Computed values

Within LC-ωPBE, zinc-blende boron antimonide (r2SCAN-optimized structure) is found to have a calculated least direct gap of 7.96 eV.

Bi2Hg3S2Cl8 [C2/m] was studied in LAK, where its energy of formation equals -0.91 eV/atom.

Within r²SCAN, sodium metasilicate (Na2SiO3) [Cmc2_1] is found to have an energy of formation of -2.56 eV/atom. Experiment gives Na2SiO3 (Cmc21) a formation enthalpy of -1554.9 kJ/mol (298 K).

BaCuB2O5 [C2] was studied in HSE, where its lattice constant a equals 6.462 Å, its lattice constant b equals 9.180 Å, its lattice constant c equals 4.066 Å and its cell angle β equals 96.28 degrees. As measured, BaCuB2O5 (C2) has a = 6.485, b = 9.165, c = 3.971 Å (on the paper's own axes).

Mn3Sn [P6_3/mmc] was studied in rVV10 (remark: in its own antiferromagnetic order), where its net moment equals 0.00 μB/atom.

Within optB86b-vdW, Sr2SnSe5 [P2_12_12] is found to have a volume of 26.9 Å³/atom. Experimentally, it has a volume of 26.99 Å³/atom (293 K, diffraction).

Mg2Si [Fm-3m] was studied in r2SCAN+D4, where its lattice constant a equals 6.318 Å. Measurements on it find a = 6.35 Å (β (antifluorite), precipitate in Al alloy matrix).

FeCr2O4 [Fd-3m] was studied in GGA-PBEsol, where its elastic constant C33 equals 261 GPa, its elastic constant C44 equals 68.1 GPa and its elastic constant C66 equals 68.1 GPa. In experiments on it, the C44 is 116.7 GPa (chromite, single crystal, 298 K).